Simulation summary

formula, symmetry, case, theory, atomic volume [Å³ per atom], observed
Ga3PO7, R3m, -, GGA-PBE, 11.5, "volume 10.98 Å³/atom (293 K, diffraction)"
ZnMgSi₂N₄, #7, -, PET-OMat-S (machine-learned potential), 10.7, -
Sb₂S₂Te, #139, P = 1 GPa, GGA-PBE, 25.4, -
CoMn₂O₃, #71, under biaxial strain of -2.4% in the (001) plane, MACE-MPA-0 (machine-learned potential), 10.9, -
Zr₃NbO₈, #115, under biaxial strain of -1% in the (001) plane, PET-OMAD-S (machine-learned potential), 10.7, -
SrC2N2Te2, C2/c, -, r²SCAN, 24.1, -
In2Ga2Se3Te, Cm, +2% biaxial strain in the (100) plane, PET-OMAD-S+D3(BJ) (machine-learned potential), 27.0, -
ordered Si₀.₂₅Ge₀.₇₅, #156, under biaxial strain of +3% in the (0001) plane, CHGNet 0.3.0 (machine-learned potential), 23.4, -
Na₂WTiS₄, #156, P = 1 GPa, MACE-MPA-0 (machine-learned potential), 18.9, -
AlGaIn₄P₆, #8, -, LDA, 23.3, -
Zr₂Hf₄CP₅, #8, -, r²SCAN, 17.1, -
ordered Sn₀.₅Ge₀.₅, #44, under biaxial strain of +1% in the (010) plane, GFN1-xTB (tight binding), 28.7, -
ordered CoP₀.₅As₀.₅, #26, under biaxial strain of -1.2% in the (001) plane, GGA-PBEsol, 11.9, -
TiAl₂SrO₆, #121, -, GGA-PBEsol, 9.8, -
S, P3221, -, r2SCAN+D3(BJ), 24.6, S (Fddd): volume 25.78 Å³/atom (diffraction)
ordered Si₀.₅Sn₀.₅, #8, uniaxial strain ε = +1.5% along [010], LDA, 26.4, -